Simulation summary

| compound | space group | system | functional | result | experimental value |
|---|---|---|---|---|---|
| trigonal Cs$_{2}$GeH$_{3}$ | P3m1 | - | r²SCAN | net spin moment 0.00 μB per atom | - |
| orthorhombic PdSeS | P2$_{1}$2$_{1}$2$_{1}$ | - | HSE06 | theoretical minimum vertical gap between the valence and conduction bands 1.54 eV | PdSeS (alloy, Pbca): band gap 0.65 eV |
| InGaAl2Bi3As | Cm | - | r²SCAN | formation enthalpy -0.10 eV per atom | - |
| monoclinic Ti$_{2}$NbC$_{2}$ | C2/c | - | r²SCAN | density ρ 5.63 g/cc; formation energy ΔE$_{cp}$ relative to the most competing phases 62 meV per atom; cohesive energy 6.98 eV per atom; DOS(E$_{F}$) 0.45 per eV per atom | - |
| monoclinic V$_{2}$O$_{5}$ | C2/m | - | r²SCAN+rVV10 | bulk modulus K 78 GPa | V2O5 (Pmmn): bulk modulus 50 GPa |
| trigonal SnGeSi$_{4}$ | P$\bar{3}$m1 | temperature: 300 | Boltzmann equation in PET-MAD, on a structure that the potential relaxed and DFT didn't | mean phonon thermal conductivity κ$_{ph}$ at 300 K from the Peierls-Boltzmann equation with a learned interatomic potential 32.27 W/(m·K); κ$_{ph}$ at 300 K along the most thermally conductive direction, from the BTE using a machine learning potential (MLP) 40.99 W/(m·K); Boltzmann-transport lattice thermal conductivity κ$_{l}$ along the poorest-conducting direction at 300 K from a machine-learned force field 14.83 W/(m·K); lattice thermal conductivity anisotropy ratio κ$_{max}$/κ$_{min}$ at 300 K (BTE, machine-learned potential) 2.76; direction-averaged LTC in the isotopically pure limit at 300 K (MLP-based phonon BTE) 35.40 W/(m·K); avg. phonon linewidth/frequency (300 K, BTE, ML potential) 0.36 % | - |
| cubic Ca$_{3}$LaSb$_{3}$ | P2$_{1}$3 | - | HSEsol | theoretical VBM–CBM gap 1.18 eV | - |
| monoclinic Ti$_{5}$WO$_{13}$ | C2 | - | HSE06 | high-frequency relative permittivity 5.81; lowest zone-centre optical mode frequency 32 1/cm; maximum zone-center phonon frequency with LO-TO splitting 1010 1/cm | - |